Calculated properties

Crystal, Symmetry, Case, Theory, Theoretical energy band gap [eV], measured
Ba3NF3(010), "P2_1/m, monoclinic", 10.0 Å film, r²SCAN+D3(BJ)-ATM+SOC, 1.2, -
Fe3Al2Ge, P63/mmc, "(10-10) surface, 4.2 Å film", PBEsol+DMFT, 0.0, -
Zr6PdTe2 (zirconium palladium telluride), "P-62m, hexagonal", "(10-10) facet, 6.7 Å film", HISS, 0.0, -
CdTe, Pmmn, "(100) surface, 11.5 Å film", HSEsol+SOC, 1.9, "bulk CdTe (F-43m): band gap = 1.51 eV (single crystal, 300 K, optical absorption)"
Fe2Pt2PdMn2Ni, "C2/m, monoclinic", -, DFT-HSE06, 0.0, -
Sc6RuGa2 intermetallic, "P-62m, hexagonal", -, DFT-HSE06, 0.0, -
Sc6GeS5(010), "C2/m, monoclinic", 5.5 Å film, DFT-HSE06, 0.0, -
HfTi2Ge2 (hafnium titanium germanide), "P4/mbm, tetragonal", -, DFT-HSE06, 0.0, -
MoSi2-type Au2Al(101), "I4/mmm, tetragonal", 15.6 Å film, DFT-HSE06, 0.0, "bulk Au2Al (phase not stated): band gap = 0 eV (metallic, no gap)"
Au2Zn3, P-3m1, "(0001) surface, 10.6 Å film", DFT-HSE06, 0.0, -
MgNi3, P63/mmc, "(10-10) surface, 8.9 Å film", DFT-HSE06, 0.0, -
AgAlTeSe, I212121, -, DFT-HSE06, 1.6, -